{"compound": "lanthanum orthochromite", "space_group": "Pnma", "system": "antiferromagnetic order between adjacent (010) planes", "experiment": "LaCrO3 (Pnma): ordered moment 2.49 μB (powder, for Cr, neutron diffraction)", "method": "DFT (PBE)", "largest on-site spin moment [Bohr magnetons]": 2.286, "energy difference ΔE relative to the ferromagnetically initialised solution [meV per Cr atom]": -37.87}
{"compound": "Ge2BiSb3Te8", "space_group": "R3m", "method": "PET-MAD-S 1.6 (machine-learned potential)", "isotropic shear modulus μ (Hill approximation) [GPa]": 14.25, "Young's modulus (Voigt–Reuss–Hill average) [GPa]": 38.61, "C11 [GPa]": 65.17, "C12 [GPa]": 30.07, "C13 [GPa]": 37.74, "C33 [GPa]": 57.98}
{"compound": "CdZnSn₂O₆", "space_group": "R3", "method": "MACE-MPA-0+D3(BJ) (machine-learned potential)", "ΔHf [eV atom⁻¹]": -1.70}
{"compound": "H₂YGaO₄", "space_group": "Pm", "system": "biaxial ε∥ = -1%, (001) plane", "method": "PET-MAD-S 1.6 (machine-learned potential)", "mean atomic volume [Å³/atom]": 9.5}
{"compound": "hafnium(IV) silicate", "space_group": "P4̄2₁m", "method": "DFT (PBEsol)", "hole effective mass (harmonic mean over directions) [m₀]": 2.182}
{"compound": "C15 MgZn₂", "space_group": "Fd3̄m", "experiment": "MgZn2 (P63/mmc): volume 16.23 Å³/atom (diffraction)", "method": "PET-OMAD-S (machine-learned potential)", "mean atomic volume [Å³/atom]": 15.9}
{"compound": "GeCSi₆", "space_group": "Cm", "method": "BLYP", "DOS within ~0.2 eV of EF [states/eV per atom]": 0.027}
{"compound": "Li₂CaCoF₇", "space_group": "Ima2", "method": "PBE+U", "ΔHf [eV atom⁻¹]": -3.08}
{"compound": "Sn₂Ge₃Si₃", "space_group": "Pm", "system": "biaxial ε∥ = +1.2%, (001) plane", "method": "GFN1-xTB (tight binding)", "mean atomic volume [Å³/atom]": 25.5}
{"compound": "EuCo₄Sn₆", "space_group": "I4̄2m", "method": "PBE+U", "a-axis lattice constant [angstrom]": 6.787, "c-axis length [angstrom]": 9.392}
{"compound": "rhenium(VI) chloride", "space_group": "R3̄", "system": "at p = 2 GPa", "method": "rev-vdW-DF2", "magnetization M [Bohr magnetons per atom]": 0.14}
{"compound": "cubic perovskite barium metatitanate", "system": "+2.25% [001]/[110] shear strain", "method": "rigid-ion Morse (force field)", "energy difference ΔE with respect to the unstrained lattice [meV/atom]": 2.644, "stress in shear [GPa]": 2.937}